compound & space group & system & experiment & theory & lattice constant a [Å] & lattice constant c [Å] & density [g/cm³] & mean distance to the nearest neighbour [Å] & shortest distance from C to its first shell of neighbours [Å] & longest distance from C to its first shell of neighbours [Å] \\
\hline
14H-silicon carbide & No. 156 & -1.2% biaxial strain in the (0001) plane & unstrained SiC (P3m1): a = 3.08, c = 35.277 Å (diffraction); unstrained SiC (α, P63mc): density = 3220 kg/m³ (298 K) & DFT-PBEsol & 3.048 & 35.40 & 3.273 & 1.872 & 1.871 & 1.893 \\